DFT results

Formula  Symmetry  observed  Method  Remark  Result
F6 N1 Rb1  R3̄  -  r²SCAN  -  highest lattice vibrational frequency 791 cm^-1; highest Γ-point LO phonon wavenumber 791 cm^-1; DOS-weighted average phonon frequency ω_av 315 cm^-1; T_D derived from the average phonon frequency 605 K; widest phononic band gap 120 cm^-1; phonon zero-point energy E_ZP 58.6 meV/atom
Heusler Cu2ZrAl  Fm-3m  -  r²SCAN  -  highest lattice vibrational frequency 292 cm^-1; DOS-weighted average phonon frequency ω_av 174 cm^-1; T_D derived from the average phonon frequency 334 K; widest phononic band gap 39 cm^-1; phonon zero-point energy E_ZP 32.4 meV/atom; mass-specific isochoric heat capacity at 298 K 0.380 kJ/(kg K)
SnSe₂ (stannic selenide)  R3̄m  SnSe2 (1T, CdI2-type, P-3m1): Debye temperature 180 K (powder, calorimetric, low-temperature heat capacity)  r2SCAN+rVV10  -  highest lattice vibrational frequency 261 cm^-1; highest Γ-point LO phonon wavenumber 260 cm^-1; DOS-weighted average phonon frequency ω_av 137 cm^-1; T_D derived from the average phonon frequency 264 K; widest phononic band gap 0 cm^-1; phonon zero-point energy E_ZP 25.6 meV/atom
O12 Sc4 Ti3  P1  -  r²SCAN  -  highest lattice vibrational frequency 805 cm^-1; highest Γ-point LO phonon wavenumber 805 cm^-1; DOS-weighted average phonon frequency ω_av 385 cm^-1; T_D derived from the average phonon frequency 738 K; widest phononic band gap 0 cm^-1; phonon zero-point energy E_ZP 71.6 meV/atom
Sr3CaPtO6  R-3c  -  r²SCAN  -  highest lattice vibrational frequency 612 cm^-1; highest Γ-point LO phonon wavenumber 612 cm^-1; DOS-weighted average phonon frequency ω_av 294 cm^-1; T_D derived from the average phonon frequency 565 K; widest phononic band gap 15 cm^-1; phonon zero-point energy E_ZP 54.8 meV/atom
pyrochlore Nd₂Pt₂O₇  -  -  r²SCAN  -  highest lattice vibrational frequency 647 cm^-1; DOS-weighted average phonon frequency ω_av 355 cm^-1; T_D derived from the average phonon frequency 681 K; widest phononic band gap 51 cm^-1; phonon zero-point energy E_ZP 66.0 meV/atom; mass-specific isochoric heat capacity at 298 K 0.265 kJ/(kg K)
Ba2 S3 Sr1  P3̄m1  -  r2SCAN+rVV10  -  highest lattice vibrational frequency 270 cm^-1; highest Γ-point LO phonon wavenumber 270 cm^-1; DOS-weighted average phonon frequency ω_av 142 cm^-1; T_D derived from the average phonon frequency 273 K; widest phononic band gap 10 cm^-1; phonon zero-point energy E_ZP 26.5 meV/atom
TlPrTe2  R-3m  -  r2SCAN+rVV10  -  highest lattice vibrational frequency 160 cm^-1; highest Γ-point LO phonon wavenumber 160 cm^-1; DOS-weighted average phonon frequency ω_av 80 cm^-1; T_D derived from the average phonon frequency 154 K; widest phononic band gap 0 cm^-1; phonon zero-point energy E_ZP 15.0 meV/atom
Cd1 Cl5 K2 Li1  Cmc2₁  -  r2SCAN+rVV10  -  highest lattice vibrational frequency 460 cm^-1; highest Γ-point LO phonon wavenumber 460 cm^-1; DOS-weighted average phonon frequency ω_av 155 cm^-1; T_D derived from the average phonon frequency 297 K; widest phononic band gap 71 cm^-1; phonon zero-point energy E_ZP 28.8 meV/atom
Ba3 H9 Li2 Na1  P3̄m1  -  r²SCAN  -  highest lattice vibrational frequency 1179 cm^-1; DOS-weighted average phonon frequency ω_av 533 cm^-1; T_D derived from the average phonon frequency 1022 K; widest phononic band gap 76 cm^-1; phonon zero-point energy E_ZP 99.1 meV/atom; mass-specific isochoric heat capacity at 298 K 0.489 kJ/(kg K)
Au3 P7 Sn1  P2₁/m  -  r²SCAN  may be too low, without LO-TO splitting  highest lattice vibrational frequency 470 cm^-1
RbGaH2  Pnma  -  r²SCAN  -  highest lattice vibrational frequency 1599 cm^-1; highest Γ-point LO phonon wavenumber 1599 cm^-1; DOS-weighted average phonon frequency ω_av 513 cm^-1; T_D derived from the average phonon frequency 984 K; widest phononic band gap 632 cm^-1; phonon zero-point energy E_ZP 95.4 meV/atom